Computed values

LaLuO3 [P3m1, #156] by HSE03 => theoretical smallest valence-to-conduction band gap at the same k-point 5.071 eV; vs expt.: LaLuO3 (Pnma): optical gap = 5.6 eV (at an unstated temperature, on a single crystal)
ordered Mg0.5Cd0.5S [P3m1, #156], using the MgCdSe2 cell parameters by HSE06@PBE => theoretical smallest valence-to-conduction band gap at the same k-point 2.374 eV
ordered Cd0.25Zn0.75Se [P-43m, #215] by r²SCAN0 => theoretical smallest valence-to-conduction band gap at the same k-point 3.173 eV; vs expt.: Cd0.25Zn0.75Se (alloy, F-43m): band gap = 2.46 eV (film, 15 K, photoluminescence)
MgCdHgTe3 [P3m1, #156] by r²SCAN+rVV10 => theoretical smallest valence-to-conduction band gap at the same k-point 0.675 eV